Simulation summary

- In3GaN4 [P-43m]: r2SCAN+rVV10 Hill-averaged Poisson ratio 0.328, Vickers hardness (empirical model) 9.410 GPa, polycrystalline longitudinal sound velocity 5.996 km/s, polycrystalline shear wave velocity 3.031 km/s, Debye temperature from elastic constants 415.9 K
- cubic NaAg2 [Fd-3m]: LDA Hill-averaged Poisson ratio 0.295, polycrystalline longitudinal sound velocity 4.015 km/s, polycrystalline shear wave velocity 2.167 km/s, Debye temperature from elastic constants 267.9 K [experimental value: Debye temperature = 233 K (polycrystal, calorimetric, low-temperature heat capacity)]
- cubic carbon [Fd-3m], at 1.5 GPa: r2SCAN+rVV10 Hill-averaged Poisson ratio 0.075, polycrystalline longitudinal sound velocity 18.37 km/s, polycrystalline shear wave velocity 12.46 km/s, Debye temperature from elastic constants 2275 K [experimental value: C (diamond, Fd-3m) at ambient pressure: Poisson's ratio = 0.07 (indenter), longitudinal speed of sound = 18.3 km/s, transverse speed of sound = 12300 m/s, Debye temperature = 2240 K (from elastic constants)]
- rock-salt yttrium antimonide [Fm-3m], on the lattice of YBi: GGA-PBEsol Hill-averaged Poisson ratio 0.233, polycrystalline longitudinal sound velocity 4.085 km/s, polycrystalline shear wave velocity 2.411 km/s, Debye temperature from elastic constants 255.1 K
- SiGeO4 [Cmmm]: GGA-PBE (remark: doubtful) Hill-averaged Poisson ratio 0.228, polycrystalline longitudinal sound velocity 9.319 km/s
- MgO [Fm-3m]: GGA-PBEsol Hill-averaged Poisson ratio 0.187, polycrystalline longitudinal sound velocity 9.608 km/s, polycrystalline shear wave velocity 5.963 km/s, Debye temperature from elastic constants 929.8 K [experimental value: Poisson's ratio = 0.173 (isotropic-solid value), longitudinal speed of sound = 9.32 km/s (293 K), transverse speed of sound = 6.01 km/s (periclase), Debye temperature = 946 K (periclase, single crystal)]
- pyrochlore Lu2Zr2O7 [Fd-3m]: GGA-PBEsol Hill-averaged Poisson ratio 0.280, polycrystalline longitudinal sound velocity 6.244 km/s, polycrystalline shear wave velocity 3.451 km/s, Debye temperature from elastic constants 492.1 K
- rock-salt titanium monocarbide: GGA-PBE Hill-averaged Poisson ratio 0.213, polycrystalline longitudinal sound velocity 10.06 km/s, polycrystalline shear wave velocity 6.077 km/s, Debye temperature from elastic constants 922.6 K [experimental value: Poisson's ratio = 0.19, longitudinal speed of sound = 10.12 km/s (ceramic, ultrasonic pulse-echo), transverse speed of sound = 6.1 km/s (ceramic, 96% dense, pulse-echo ultrasonic), Debye temperature = 929 K (300 K)]
- rock-salt GaN [Fm-3m]: GGA-PBEsol Hill-averaged Poisson ratio 0.229, polycrystalline longitudinal sound velocity 7.686 km/s, polycrystalline shear wave velocity 4.559 km/s, Debye temperature from elastic constants 712.0 K [experimental value: GaN (P63mc): Poisson's ratio = 0.18 (single crystal, 298 K), longitudinal speed of sound = 7.799 km/s (single crystal, average of measured single-crystal elastic constants), transverse speed of sound = 4.444 km/s (single crystal, average of measured single-crystal elastic constants); GaN (wurtzite, P63mc): Debye temperature = 600 K]
- ZnMgFeH6 [F-43m]: GGA-PBEsol Hill-averaged Poisson ratio 0.278, polycrystalline longitudinal sound velocity 6.255 km/s, polycrystalline shear wave velocity 3.467 km/s, Debye temperature from elastic constants 608.1 K
- cubic InB3N4 [P-43m]: GFN1-xTB (tight binding) Hill-averaged Poisson ratio 0.287, Vickers hardness (empirical model) 18.66 GPa, polycrystalline longitudinal sound velocity 8.971 km/s, polycrystalline shear wave velocity 4.902 km/s, Debye temperature from elastic constants 807.0 K
- rock-salt yttrium mononitride: GGA-PBE Hill-averaged Poisson ratio 0.197, polycrystalline longitudinal sound velocity 7.437 km/s, polycrystalline shear wave velocity 4.569 km/s, Debye temperature from elastic constants 612.1 K
- galena (lead(II) sulfide): GGA-PBEsol Hill-averaged Poisson ratio 0.262, polycrystalline longitudinal sound velocity 3.714 km/s, polycrystalline shear wave velocity 2.110 km/s, Debye temperature from elastic constants 235.3 K [experimental value: Poisson's ratio = 0.28 (galena, isotropic mean value for mineral), longitudinal speed of sound = 4080 m/s (cubic, 298 K), transverse speed of sound = 1910 m/s, or 1.91 km/s (NaCl type), Debye temperature = 227 K (200 K, calorimetric)]
- AlSb [F-43m]: LDA Hill-averaged Poisson ratio 0.270, Vickers hardness (empirical model) 4.615 GPa, polycrystalline longitudinal sound velocity 4.763 km/s, polycrystalline shear wave velocity 2.672 km/s, Debye temperature from elastic constants 288.6 K [experimental value: Poisson's ratio = 0.268 (isotropic average of measured elastic constants), Knoop hardness = 4 GPa, longitudinal speed of sound = 4.91 km/s, transverse speed of sound = 2.84 km/s, Debye temperature = 292 K (zincblende, 300 K)]
- HgO [R3m]: MACE-MPA-0 (machine-learned potential) Hill-averaged Poisson ratio 0.469, polycrystalline longitudinal sound velocity 3.038 km/s, polycrystalline shear wave velocity 0.739 km/s, Debye temperature from elastic constants 94.64 K
- zinc-blende gallium(III) phosphide: r2SCAN+D4 Hill-averaged Poisson ratio 0.239, Vickers hardness (empirical model) 8.871 GPa, polycrystalline longitudinal sound velocity 6.397 km/s, polycrystalline shear wave velocity 3.747 km/s, Debye temperature from elastic constants 455.8 K [experimental value: Poisson's ratio = 0.31 (single crystal), Knoop hardness = 945 kgf/mm² (300 K), longitudinal speed of sound = 6.32 km/s (298 K), transverse speed of sound = 3.75 km/s, Debye temperature = 450 K (zincblende, 0 K)]
- rock-salt barium monoxide: WC Hill-averaged Poisson ratio 0.280, polycrystalline longitudinal sound velocity 4.659 km/s, polycrystalline shear wave velocity 2.574 km/s, Debye temperature from elastic constants 309.6 K [experimental value: Poisson's ratio = 0.297 (rock salt, 298 K, adiabatic, Hill average of single-crystal constants, ultrasonic pulse), longitudinal speed of sound = 4.489 km/s (rock salt, 280 K, adiabatic, Hill average of single-crystal constants, ultrasonic pulse), transverse speed of sound = 2.473 km/s (rock salt, 280 K, adiabatic, Hill average of single-crystal constants, ultrasonic pulse), Debye temperature = 291 K (NaCl type, from elastic constants)]
- rock-salt SrTe [Fm-3m]: r2SCAN+D3(BJ) Hill-averaged Poisson ratio 0.238, polycrystalline longitudinal sound velocity 3.751 km/s, polycrystalline shear wave velocity 2.199 km/s, Debye temperature from elastic constants 217.8 K
- cubic Ta3AlC [Pm-3m]: GGA-PBEsol Hill-averaged Poisson ratio 0.465, polycrystalline longitudinal sound velocity 4.394 km/s, polycrystalline shear wave velocity 1.130 km/s, Debye temperature from elastic constants 154.4 K
- cubic spinel zinc indate: GGA-PBE (remark: doubtful) Hill-averaged Poisson ratio 0.313, polycrystalline longitudinal sound velocity 5.742 km/s
- cubic zirconium dioxide [Fm-3m]: GGA-PBE Hill-averaged Poisson ratio 0.290, polycrystalline longitudinal sound velocity 8.023 km/s, polycrystalline shear wave velocity 4.361 km/s, Debye temperature from elastic constants 648.3 K [experimental value: Poisson's ratio = 0.31 (cubic, 298 K); ZrO2 (phase not stated): longitudinal speed of sound = 7020 m/s, or 7.02 km/s (ceramic, sample density 5.70 g/cm3), transverse speed of sound = 3660 m/s, or 3.66 km/s (ceramic, sample density 5.70 g/cm3)]
- cubic lanthanum hexaboride [Pm-3m], on the lattice of YB6: GGA-PBEsol Hill-averaged Poisson ratio 0.215, polycrystalline longitudinal sound velocity 9.031 km/s, polycrystalline shear wave velocity 5.444 km/s, Debye temperature from elastic constants 841.2 K [experimental value: unstrained LaB6 (Pm-3m): Poisson's ratio = 0.2, Debye temperature = 468 K (from resistivity below 300 K, all phonon modes considered)]
- pyrite-type ruthenium diselenide: PBE+D3(BJ) Hill-averaged Poisson ratio 0.231, polycrystalline longitudinal sound velocity 5.910 km/s, polycrystalline shear wave velocity 3.495 km/s, Debye temperature from elastic constants 444.5 K
- ThNiSn [F-43m]: AM05 Hill-averaged Poisson ratio 0.291, polycrystalline longitudinal sound velocity 4.243 km/s, polycrystalline shear wave velocity 2.305 km/s, Debye temperature from elastic constants 269.9 K
- cubic MgCdAl4O8 [F-43m]: GGA-PBEsol Hill-averaged Poisson ratio 0.313, polycrystalline longitudinal sound velocity 8.238 km/s, polycrystalline shear wave velocity 4.297 km/s, Debye temperature from elastic constants 662.9 K
- cubic potassium hexabromoselenate [Fm-3m]: GGA-PBEsol Hill-averaged Poisson ratio 0.291, polycrystalline longitudinal sound velocity 2.554 km/s, polycrystalline shear wave velocity 1.387 km/s, Debye temperature from elastic constants 146.9 K
- pyrite-type germania: LDA Hill-averaged Poisson ratio 0.247, polycrystalline longitudinal sound velocity 8.496 km/s, polycrystalline shear wave velocity 4.924 km/s, Debye temperature from elastic constants 792.0 K [experimental value: GeO2 (amorphous): Poisson's ratio = 0.192, transverse speed of sound = 2.21 km/s (290 K); GeO2 (rutile, P42/mnm): longitudinal speed of sound = 8.56 km/s (293 K, Hill average of single-crystal elastic constants, ultrasonic pulse); GeO2 (tetragonal, P42/mnm): Debye temperature = 870 K]
- Ru [Fm-3m]: GGA-PBEsol Hill-averaged Poisson ratio 0.248, polycrystalline longitudinal sound velocity 7.043 km/s, polycrystalline shear wave velocity 4.074 km/s, Debye temperature from elastic constants 567.3 K [experimental value: Ru (P63/mmc): Debye temperature = 555 K (compiled low-temperature limit); Ru (hcp, P63/mmc): Poisson's ratio = 0.25 (298 K, annealed), longitudinal speed of sound = 6530 m/s (293 K), transverse speed of sound = 3740 m/s]
- zinc-blende magnesium sulphide: PBE+D3(BJ) Hill-averaged Poisson ratio 0.361, polycrystalline longitudinal sound velocity 6.363 km/s, polycrystalline shear wave velocity 2.968 km/s, Debye temperature from elastic constants 353.9 K
- α-Ti3Au [Pm-3m]: GGA-PBEsol Hill-averaged Poisson ratio 0.413, polycrystalline longitudinal sound velocity 4.596 km/s, polycrystalline shear wave velocity 1.768 km/s, Debye temperature from elastic constants 235.8 K
- tetragonal SnHfO4 [P-421m]: r²SCAN (remark: doubtful: two programs disagree under PBEsol) Hill-averaged Poisson ratio 0.297, polycrystalline longitudinal sound velocity 6.645 km/s
- cubic PZO [Pm-3m], at 5 GPa: GGA-PBEsol Hill-averaged Poisson ratio 0.300, polycrystalline longitudinal sound velocity 6.077 km/s, polycrystalline shear wave velocity 3.250 km/s, Debye temperature from elastic constants 451.3 K